Simulation summary

1. As$_{3}$W$_{2}$ (space group C2/m, no. 12), no spin: r2SCAN+rVV10 average volume per atom 17.6 Å³ per atom
2. Ga$_{2}$Li$_{3}$Mn$_{2}$Te$_{7}$ (space group C2, no. 5): r2SCAN average volume per atom 30.4 Å³ per atom
3. boron oxide (space group C2, no. 5): r2SCAN+rVV10 average volume per atom 16.0 Å³ per atom [observed: B2O3 (P3121): volume 9.05 Å³/atom (diffraction)]
4. TaMn2Fe6 (space group Cmc21): r2SCAN average volume per atom 13.0 Å³ per atom
5. Fe$_{2}$O$_{8}$PSi (space group Pmma, no. 51): r2SCAN+U average volume per atom 10.7 Å³ per atom
6. NaBa3Sc2InAs2O5 (space group I-4m2): r2SCAN average volume per atom 18.9 Å³ per atom
7. In$_{3}$Na$_{3}$Sn$_{5}$ (space group P$\bar{4}$3m, no. 215): r2SCAN+rVV10 average volume per atom 29.1 Å³ per atom
8. CaO$_{4}$Ru (space group Pbcn, no. 60): r2SCAN average volume per atom 13.1 Å³ per atom
9. GeSb$_{4}$Te$_{4}$ (space group P$\bar{3}$m1, no. 164): r2SCAN+D4 average volume per atom 31.1 Å³ per atom
10. AlCr$_{2}$La$_{2}$N$_{5}$ (space group Cmcm, no. 63): r2SCAN average volume per atom 13.0 Å³ per atom
11. MoN$_{4}$Sc$_{4}$ (space group P4mm, no. 99): r2SCAN average volume per atom 11.9 Å³ per atom
12. Ca$_{2}$In$_{2}$N$_{4}$Sr (space group Cm, no. 8): r2SCAN average volume per atom 17.2 Å³ per atom
13. Co$_{4}$Li$_{4}$RuSi (space group P2/m, no. 10): PBEsol average volume per atom 11.4 Å³ per atom
14. Ca$_{2}$CuNaS$_{3}$ (space group R3m, no. 160): r2SCAN average volume per atom 21.7 Å³ per atom
15. Ca$_{2}$MnO$_{9}$Tc$_{3}$ (space group Pnma, no. 62): HSE06 average volume per atom 11.2 Å³ per atom
16. TiGeRuO6 (space group P21/c): r2SCAN average volume per atom 10.0 Å³ per atom
17. Zn3In2O4 (space group P-3m1), no spin: r2SCAN average volume per atom 14.1 Å³ per atom
18. ZrMo2O5 (space group P1): r2SCAN average volume per atom 11.9 Å³ per atom
19. CCl$_{7}$Tc (space group P2$_{1}$/c, no. 14): r2SCAN+rVV10 average volume per atom 23.8 Å³ per atom
20. Ba5CuC2O2 (space group Cm): r2SCAN average volume per atom 27.3 Å³ per atom
21. C$_{9}$Cr$_{5}$NaSe$_{8}$ (space group C2/m, no. 12): LDA average volume per atom 15.9 Å³ per atom
22. Mn$_{3}$Ni$_{2}$O$_{8}$ (space group P$\bar{1}$, no. 2): r2SCAN average volume per atom 9.5 Å³ per atom
23. SrZnSn5 (space group Cc): r2SCAN average volume per atom 32.0 Å³ per atom
24. AgNbS$_{2}$ (space group P6$_{3}$mc, no. 186): r2SCAN+rVV10 average volume per atom 18.0 Å³ per atom